Calculated properties

At the EAM (force field) level, Ti3Cu (Pm-3m) (-1% biaxial strain in the (110) plane) shows a V/N of 16 Å³ per atom. Experimentally, unstrained Ti3Cu (P4/mmm) has a volume of 15.53 Å³/atom (diffraction).

According to PBEsol, Mo2Si (No. 162) ((0001)-plane biaxial strain: +0.75%) has a computed band gap of 0.0 eV.

According to PBEsol, Au3Ba2P3 (No. 71) has a V/N of 22 Å³ per atom.

According to HSE06, PdPt2Fe3 (No. 123) (up-up-down spin configuration) has a magnetic moment per atom of 0.6 Bohr magnetons per atom.

According to optPBE-vdW, Mo3Pt3Co2 (Pmm2) has a computed band gap of 0.0 eV.

At the HSE06 level, BaSrAgBi (F-43m) (-2% biaxial strain in the (111) plane) (remark: doubtful: the gap is so narrow that the bands may be crossed or inverted) shows a computed smallest direct gap of 0.500 eV.

According to rev-vdW-DF2, dehydroxylated pyrophyllite (Al2Si4O11) (P-1) has a computed smallest direct gap of 4.061 eV.

According to HSE06, alpha-YSF has a V/N of 16 Å³ per atom. Experimentally, YSF (P63/mmc) has a volume of 19.75 Å³/atom (diffraction).

At the PBEsol level, CdAs2 (No. 98) ((100)-plane biaxial strain: -0.8%) shows a strain energy per atom of 0.543 meV atom⁻¹ and an avg. in-plane stress (+ = tension) of -0.415 GPa.

At the rVV10 level, HfVSn2S8 (P3m1) (spins ferromagnetic) shows a computed band gap of 0.0 eV.

At the rev-vdW-DF2 level, Mo3S5Se (No. 146) (remark: doubtful: this method may have relaxed the cell to another structure than the given one) shows an average electron effective mass of 0.99 m₀.

At the RPA@r2SCAN level, TaHf5 (No. 189) shows a formation energy from the elements of 0.1 eV/atom.